DFT results

formula, space group, case, expt., method, remark, result
BN, F-43m, -, volume = 5.91 Å³/atom (diffraction), PBE+D2, -, V/N 6 Å³ per atom
TaVN2, P-6m2, -, -, DFT (PBE), -, V/N 10 Å³ per atom
monoclinic ScAl₃N₄, Cm, -, -, PET-OMAD-S (machine-learned potential), doubtful: the cell and its end members may not have kept one structure, mixing energy relative to AlN and ScN in the P63mc structure 116.3 meV atom⁻¹
cubic Al₃Pb, Pm3̄m, -, -, PET-OMAD-S (machine-learned potential), -, formation energy 0.3 eV per atom
C14 CaMg₂, -, -, -, revTPSS, -, electronic density of states near the Fermi level (within about 0.4 eV) 0.664 states/eV per atom
rhombohedral TiSiC₂, R3m, "(0001) biaxial strain, ε = +0.75%", -, DFT (PBEsol), -, polycrystalline transverse sound velocity 4.387 km s⁻¹; Debye temperature derived from elastic moduli 645.2 K
trigonal BaMg₂Sb₂, P3̄m1, -, volume = 31.92 Å³/atom (diffraction), DFT (LDA), -, V/N 31 Å³ per atom
hexagonal diamond Si, P6₃/mmc, "(101̄0) biaxial strain, ε = -1.5%", -, modified Tersoff (force field), -, strain energy per atom 6.466 meV atom⁻¹; average of the two in-plane principal stresses (tension taken as positive) -3.517 GPa
kotulskite (PdTe), P63/mmc, -, -, DFT (r2SCAN), -, "in-plane ρ0 × λ (⊥ c) 13.19 10⁻¹⁶ Ω m²; bulk resistivity × MFP, c direction 7.346 10⁻¹⁶ Ω m²"
Ga2AlP2As, I-4m2, -, -, HSE06@PBE, -, theoretical Eg 2.1 eV
tetragonal GaAlP₂, P4̄m2, "(001) biaxial strain, ε = -2%", -, SevenNet-0 (machine-learned potential), -, V/N 21 Å³ per atom
rhombohedral BaZn, R3̄m, -, -, PET-OMAD-S (machine-learned potential), -, V/N 32 Å³ per atom